DFT results

formula  space group  system  theory  remark  result  experiment
CuCd2AlSeS3  Cm  -  DFT (r2SCAN)  -  bulk modulus 68 GPa  -
ErCrF6  Fm-3m  -  r²SCAN+U  -  shear modulus G 44 GPa; elastic modulus 115 GPa  -
NaCuAu  Imma  -  r²SCAN+rVV10  -  V/N 17.1 Å3/atom  -
Ag6TcF12  R-3  -  hybrid DFT (HSE06)  -  calculated band gap 0.00 eV  -
Na2UTiO6  R3  -  hybrid DFT (HSE06)  -  calculated band gap 4.05 eV  -
YRh3In2  P-3m1  (10-14) surface  DFT (r2SCAN)  -  specific surface energy 1.31 J/m^2  -
BiScTe3  R3m  -  r²SCAN+rVV10, without spin-orbit coupling, averaged at 300 K, over all directions  -  avg. m_h* 0.51 m_0  -
SnSb4Te7  P-3m1  -  optB86b-vdW  -  ΔH_f -0.15 eV atom⁻¹  formation enthalpy = -202.4 kJ/mol (298 K, EMF measurements)
KBiW2O8 (potassium bismuth tungstate)  C2/c  -  DD-r²SCANH with spin-orbit coupling  -  DD-r²SCANH direct–fundamental gap difference E_g,dir − E_g 0.17 eV  -
Pd2TlPb3  Fmm2  (010) face  DFT (r2SCAN)  -  specific surface energy 0.49 J/m^2  -
Pb16Zr12Ti3RuO48  P1  (110) face  DFT (r2SCAN)  perhaps lowered by a distortion  specific surface energy 1.14 J/m^2  -
fergusonite LaNbO4  C2/c  -  DFT (r2SCAN)  -  calculated band gap 4.32 eV  band gap = 4.35 eV (monoclinic fergusonite, powder, UV-vis diffuse reflectance)